* La1 Ni1 (Cmcm, orthorhombic): HSE06+D3 E_form -0.32 eV/atom [observed: formation enthalpy -49.6 kJ/mol (298 K, high temperature calorimetry)]
* Ba1 Fe2 Se3 (Pnma, orthorhombic): r2SCAN binding energy per atom relative to free atoms 4.26 eV/atom
* halite (table salt): revPBE bulk modulus B0 20 GPa [observed: bulk modulus 25 GPa (B1 rock salt, 300 K, earlier elasticity measurements)]
* lanthanum tetraboride (P4/mbm, tetragonal): optB86b-vdW unit cell dimension a 7.302 Å, cell parameter along the c axis 4.175 Å [observed: a = 7.32, c = 4.181 Å (tetragonal)]
* B2 ScRh: HSE06 unit cell dimension a 3.205 Å [observed: a = 3.206 Å (CsCl type)]
* Cu12Sb4S13 tetrahedrite: optB88-vdW unit cell dimension a 10.394 Å [observed: a = 10.327 Å (tetrahedrite)]
* full-Heusler Co2FeGe: PBE+D3 magnetic moment per atom 1.39 μB per atom [observed: saturation moment per atom 1.525 μB (polycrystal, magnetometry)]
* 1T-titanium diselenide: r2SCAN average volume per atom 23.1 Å³ per atom [observed: volume 21.60 Å³/atom (diffraction)]
* IrS2 (Pnma): B3LYP unit cell dimension a 20.160 Å, lattice constant b 3.623 Å, cell parameter along the c axis 5.735 Å [observed: a = 19.791, b = 3.567, c = 5.624 Å (diffraction, on the paper's own axes)]
* Bi2 Cl3 Cs3 I6 (P-3m1, trigonal): vdW-DF2 calculated E_gap 1.78 eV [observed: optical gap 2.07 eV]
* Ca3 Cr2 O12 Si3 (Ia-3d, cubic): rVV10 spin moment at the Cr site 2.38 μ_B
* alpha-tungsten hexachloride: PBE average volume per atom 35.3 Å³ per atom [observed: volume 25.50 Å³/atom (diffraction)]
* wurtzite CdS (P63mc), on the r2SCAN+rVV10 structure: r2SCAN0 calculated direct band gap 3.15 eV [observed: band gap 2.42 eV (bulk)]
* cubic rubidium tetrahydroborate (F-43m, cubic): LDA E_form -0.47 eV/atom [observed: RbBH4 (Fm-3m): formation enthalpy -246 kJ/mol (298 K)]
* rutile-type nickel(II) fluoride: PBE E_form -1.71 eV/atom [observed: formation enthalpy -2.251 eV/atom (298 K)]
* alpha-alane: r2SCAN average volume per atom 8.3 Å³ per atom [observed: AlH3 (Pnnm): volume 9.52 Å³/atom (293 K, diffraction)]
* vanadium(III) oxide chloride (Pmmn, orthorhombic), on the r2SCAN+U+rVV10 structure: HLE17 calculated E_gap 1.40 eV [observed: band gap 2.0 eV]
* Ti2AlC MAX phase: r2SCAN bulk modulus B0 147 GPa [observed: bulk modulus 139.6 GPa (polycrystal, 298 K, resonant ultrasound spectroscopy)]
* α-NbO2 (I41/a): BEEF-vdW elastic stiffness constant C33 333 GPa, elastic stiffness constant C44 85.4 GPa, elastic stiffness constant C66 55.1 GPa [observed: C33 388 GPa (single crystal, 293 K), C44 94 GPa (single crystal, 293 K), C66 57 GPa (low-temperature phase (distorted rutile), at low temperature)]
* rocksalt yttrium monosulfide (Fm-3m, cubic): PBEsol modulus of elasticity in shear (isotropic) 47.8 GPa, E (polycrystalline average) 124 GPa, isotropic transverse contraction ratio 0.301, elastic stiffness constant C11 259 GPa, elastic stiffness constant C12 27.0 GPa, elastic stiffness constant C13 27.0 GPa [observed: shear modulus 48.88 GPa (NaCl type, polycrystal), Young's modulus 125.5 GPa (single crystal, isotropic average of ultrasonic single-crystal elastic constants), Poisson's ratio 0.284 (single crystal, isotropic average of ultrasonic single-crystal elastic constants), C11 250 GPa, C12 20 GPa]
* rocksalt thulium monotelluride, 4f electrons in the valence: PBEsol+U E_form -1.61 eV/atom
* tetragonal scheelite BVO (I41/a, tetragonal): HSE06+D3 ε(0) 71.5 [observed: BiVO4 (C2/c): static permittivity 68 (ceramic, microwave frequency)]
* red bronze KMo3O9: vdW-DF-cx magnetic moment per atom 0.00 μB per atom
* fluorapatite (calcium fluoride phosphate): SCAN modulus of elasticity in shear (isotropic) 49.6 GPa, E (polycrystalline average) 127 GPa, isotropic transverse contraction ratio 0.283, elastic stiffness constant C11 162 GPa, elastic stiffness constant C12 52.8 GPa, elastic stiffness constant C13 65.1 GPa [observed: shear modulus 46.6 GPa (fluorapatite), Young's modulus 120 GPa (apatite, powder, natural mineral, isotropic compact, extrapolated from high pressure to full density, ultrasonic wave propagation), Poisson's ratio 0.27 (fluorapatite), C11 150.5 GPa (fluorapatite, single crystal, 298 K, natural Durango crystal, adiabatic, ultrasonic pulse superposition), C12 44.5 GPa (fluorapatite, single crystal, 298 K, natural crystal, ultrasonic pulse superposition), C13 56 GPa (fluorapatite, 298 K)]
* delafossite copper indium oxide (R-3m, rhombohedral): revPBE+D3 (remark: the highest of several in any direction) wavenumber of the LO mode at the zone centre 686 cm-1
* KH3Se2O6 (Pbcn): RPBE calculated direct band gap 4.85 eV [observed: optical gap 4.88 eV (single crystal, 293 K, optical absorption edge)]
* C-type yttria, on the r2SCAN structure: LC-ωPBE calculated direct band gap 10.98 eV [observed: band gap 5.6 eV (cubic)]
* γ-indium monoselenide (R3m, rhombohedral): PBE0 average volume per atom 32.3 Å³ per atom
* cattierite (cobalt disulfide): revPBE+D3 elastic stiffness constant C33 264 GPa, elastic stiffness constant C44 85.2 GPa, elastic stiffness constant C66 85.2 GPa
* CeSn3 (Pm-3m): B3LYP average volume per atom 28.6 Å³ per atom [observed: volume 26.14 Å³/atom (diffraction)]
* Mg2Pb (Fm-3m): rev-vdW-DF2 elastic stiffness constant C33 62.3 GPa, elastic stiffness constant C44 27.5 GPa, elastic stiffness constant C66 27.5 GPa [observed: C44 30.9 GPa]
* rocksalt lithium fluoride: PBE0 Debye temperature (ΘD) 728 K [observed: Debye temperature 730 K (calorimetric, near 0 K, from T^3 law)]